DFT results

- ordered Cs<sub>0.5</sub>K<sub>0.5</sub>GeBr<sub>3</sub> (space group Pm), under uniaxial strain of -3% in the [100] direction, other dimensions fixed: HSE06@PBE calculated band gap E<sub>g</sub> 3.86 eV
- RuO<sub>2</sub> (space group P4<sub>2</sub>/mnm), +2.4% (001) biaxial strain, out-of-plane dimension fixed: r²SCAN average DOS within approximately ±0.2 eV of the Fermi level 0.544 states/eV per atom
- MgS<sub>3</sub> (space group P-42<sub>1</sub>m): GGA-PBEsol C44 -1.94 GPa
- Ca3CdF8 (space group Cmmm): PBE+D3(BJ) calculated band gap E<sub>g</sub> 5.03 eV
- ordered Rb<sub>0.5</sub>Na<sub>0.5</sub>HO (space group Pm): GGA-PBEsol atomic volume 15.7 Å3/atom
- InLiBa<sub>2</sub>O<sub>4</sub> (space group P4/mmm): GGA-PBEsol unit-cell edge length a 4.175 Å, unit-cell parameter c 8.131 Å, calculated density 5.393 g/cm^3, mean nearest-neighbour distance 2.138 Å
- InAgRb<sub>2</sub>F<sub>6</sub> (space group Fm-3m): MACE-MPA-0+D3(BJ) (machine-learned potential) atomic volume 18.5 Å3/atom
- WHfN<sub>2</sub> (space group P-3m1): SevenNet-l3i5 (machine-learned potential) atomic volume 11.3 Å3/atom
- CrTi<sub>2</sub>B<sub>2</sub> (space group P4/mbm): PET-OMat-S (machine-learned potential) Voigt–Reuss–Hill shear modulus 165.0 GPa, Hill Young's modulus E<sub>H</sub> 394.3 GPa, C11 429.2 GPa, C12 114.7 GPa, C13 115.0 GPa, C33 391.6 GPa
- cubic perovskite MoBaO<sub>3</sub> (space group Pm-3m): LDA average DOS within approximately ±0.2 eV of the Fermi level 0.392 states/eV per atom
- ZnCd<sub>5</sub>SSe<sub>5</sub> (space group Pm): HSE06@PBE calculated band gap E<sub>g</sub> 1.33 eV
- MnFe2Ni9 (space group Cmmm): GGA-PBE average DOS within approximately ±0.4 eV of the Fermi level 0.793 states/eV per atom, spin polarization near the Fermi level -34.34 %, maximum atom-resolved spin moment 3.183 μ_B
- monoclinic LaTaO4 (space group P21/c), +1.5% uniaxial strain along [100]: PET-OMat-S (machine-learned potential) atomic volume 14.1 Å3/atom [expt.: unstrained LaTaO4 (P21/c): volume = 13.59 Å³/atom (diffraction)]
- ordered Mg<sub>0.4</sub>Cd<sub>0.2</sub>Zn<sub>0.4</sub>Te (space group Imm2): PBE0+D3(BJ)-ATM calculated band gap E<sub>g</sub> 2.96 eV
- Bi<sub>4</sub>GaCdSr<sub>2</sub> (space group I-4m2): PET-OMAD-S (machine-learned potential) lowest zone-center optical phonon frequency (negative if imaginary) 31.97 1/cm
- ordered Ba<sub>0.75</sub>Sr<sub>0.25</sub>O (space group Pm-3m): r²SCAN+rVV10 atomic volume 20.1 Å3/atom
- As, sheet, +2% uniaxial strain in its plane, at right angles to a shortest lattice vector: SevenNet-l3i5 (machine-learned potential) energy relative to the unstrained structure 0.845 meV/atom, uniaxial membrane stress (negative in compression) 0.312 N/m
- monoclinic GaAlO<sub>3</sub> (space group C2/m): MACE-MPA-0 (machine-learned potential) formation energy -2.53 eV per atom
- Sc<sub>2</sub>InN<sub>3</sub> (space group P-3m1), +0.8% (0001) biaxial strain: GGA-PBE relative change in the (0001) interplanar spacing -0.391 %
- 4H-ZnS, initial space group P63mc: GGA-PBEsol atomic volume 19.2 Å3/atom [expt.: volume = 19.81 Å³/atom (4-layer polytype, diffraction)]
- NbBiAlLiO<sub>6</sub> (space group Pm): CHGNet 0.3.0 (machine-learned potential) (remark: doubtful: it relaxed to a cell whose proportions differ from the given one's by over 8%) bulk modulus K 64 GPa
- ordered Mn<sub>3</sub>In<sub>0.5</sub>Ga<sub>0.5</sub>C (space group P4/mmm), -3% (001) biaxial strain: GGA-PBE magnetic moment per atom 0.95 μB per atom
- Zr2NTe (space group Pmm2): LAK average DOS within approximately ±0.2 eV of the Fermi level 0.526 states/eV per atom
- γ-Ge<sub>3</sub>N<sub>4</sub> (space group Fd-3m): revPBE+D3(BJ) calculated minimum direct energy gap 2.158 eV
- LaScTe3 (space group P3m1): PBE+D3(BJ) electron effective mass 1.73 m_e
- GaTlSSe (space group P-6m2): PBE+D3(BJ) (remark: doubtful: the gap is so narrow that the bands may be crossed or inverted) calculated band gap E<sub>g</sub> 0.10 eV
- Pb2SbNbO6 (space group Pmm2): MACE-MPA-0 (machine-learned potential) atomic volume 18.2 Å3/atom
- AlIn<sub>2</sub>YN<sub>4</sub> (space group I4/mmm), under 4 GPa pressure: GGA-PBE atomic volume 12.2 Å3/atom
- 2H-WS<sub>2</sub> (space group P6<sub>3</sub>/mmc): HSE06@PBE calculated band gap E<sub>g</sub> 1.47 eV [expt.: band gap = 1.4 eV (bulk, indirect)]
- Ti<sub>3</sub>SrBa<sub>2</sub>O<sub>9</sub> (space group Cmmm): GGA-PBEsol calculated minimum direct energy gap 1.962 eV
- Ru<sub>3</sub>Sr<sub>2</sub>BaO<sub>9</sub> (space group P4/mmm), under uniaxial strain of -3% in the [100] direction, other dimensions fixed: GGA-PBE mean nearest-neighbour distance 2.122 Å, distance from barium to the closest atom in its first coordination shell 2.787 Å, maximum first-shell Ba–neighbour separation r<sub>max</sub> 2.886 Å
- MgCd2CoO4 (space group P3m1): LDA (remark: not the ground state; doubtful) average DOS within approximately ±0.2 eV of the Fermi level 0.481 states/eV per atom, spin polarization near the Fermi level -93.39 %